ordered Cs0.5K0.5NaTe(10-10) slab (P-3m1), 13.9 Å thick film by WC => electron affinity 2.2 eV
ordered Rb0.5Na2.5As(0 1 0) slab (Immm), 4.5 Å thick film by DFT-r2SCAN => electron affinity 2.0 eV
CaCs2I4(1 0 0) slab (I4/mmm), 12.1 Å thick film by DFT-HSE06 => electron affinity 1.5 eV
GaSe, sheet by DFT-r2SCAN => electron affinity 3.5 eV
CuInS2(11-20) slab (R3m), 9.7 Å thick film by N12-SX => electron affinity 4.1 eV [measured: CuInS2 (chalcopyrite, I-42d): electron affinity 4.04 eV]
O12Y4Zr3(10-11) slab (R-3), 9.6 Å thick film by DFT-r2SCAN => electron affinity 1.4 eV
CuInTe2(1 0 0) slab (Pmn21), 11.0 Å thick film by HISS+SOC => electron affinity 3.9 eV
β-O3Te(10-10) slab, 7.2 Å thick film by DFT-HSE06 => electron affinity 7.0 eV
Cu2F6La(0 1 0) slab (C2/m), 6.1 Å thick film by DFT-HSE06 => electron affinity 4.7 eV
ordered MgS0.5Te0.5(11-20) slab (R3m), 6.4 Å thick film by WC => electron affinity 3.3 eV
Bi2I2SSe (Pm), nanosheet, 2L by TASK (remark: doubtful) => electron affinity 3.9 eV
InScSe2(11-20) slab (R3m), 7.6 Å thick film by r2SCAN+SOC => electron affinity 3.9 eV
laurionite-type HIOSr(0 1 0) slab, 6.3 Å thick film by DFT-r2SCAN => electron affinity 1.5 eV
ordered BeSn0.5Si0.5P2(1 0 0) slab (I-4), 5.2 Å thick film by DFT-r2SCAN => electron affinity 4.7 eV
Cd3LiO4Rb(0 1 0) slab (Cm), 7.3 Å thick film by DFT-r2SCAN => electron affinity 3.4 eV
ordered ZnS0.6Se0.4(1 0 0) slab (Imm2), 7.7 Å thick film by DFT-HSE06 => electron affinity 3.2 eV
ordered In0.25Al0.75P0.5Sb0.5(11-20) slab (R3m), 6.3 Å thick film by PBEsol+D3 => electron affinity 4.8 eV
ordered In0.8Ga0.2N(1 0 0) slab (Imm2), 5.2 Å thick film by HSEsol => electron affinity 4.4 eV
InRhF6 (C2/m), sheet, 3 layers by HSE12 => electron affinity 4.8 eV
In2P2Sr(11-20) slab (R-3m), 8.2 Å thick film by DFT-HSE06 => electron affinity 2.8 eV
CdHg4Te5 (Imm2), (010) surface, 11.5 Å film by DFT-r2SCAN => electron affinity 4.2 eV
AsCaCu(11-20) slab (P-6m2), 8.1 Å thick film by DFT-HSE06 => electron affinity 3.3 eV
Ag2BaSe2SiTe2(1 0 0) slab (C2), 3.7 Å thick film by DFT-PBEsol => electron affinity 3.5 eV
AlInTe3(1 0 0) slab (P21/c), 12.4 Å thick film by mBEEF => electron affinity 4.6 eV
CaLa2N4Th(1 0 0) slab (I4/mmm), 12.8 Å thick film by DFT-PBEsol => electron affinity 2.0 eV
2H-S2W (P63/mmc), nanosheet, 4L by r2SCAN+rVV10 => electron affinity 4.1 eV [measured: S2W (R3m): electron affinity 3.62 eV (film, 1 layer, inverse photoemission with UPS)]
CaO6PdSe(11-20) slab (P312), 5.0 Å thick film by HISS => electron affinity 5.4 eV
In3Te2, slab cut parallel to the (11-20) plane, about 9 Å thick, with scandium in place of the outermost indium by DFT (LDA) => electron affinity 3.8 eV
orthorhombic LaO4Ta(1 1 0) slab, 3.8 Å thick film by DFT-PBEsol => electron affinity 1.7 eV
CaPb2Br6, Te substituting for Br (next to 3 Pb) in a sheet, 1 in 18 by DFT-PBEsol (remark: doubtful) => electron affinity 6.2 eV
AgC2Li(11-20) slab (P-6m2), 3.8 Å thick film by DFT-HSE06 => electron affinity 3.1 eV
O2Te(0 1 0) slab (Fdd2), 10.6 Å thick film by DFT-HSE06 => electron affinity 2.2 eV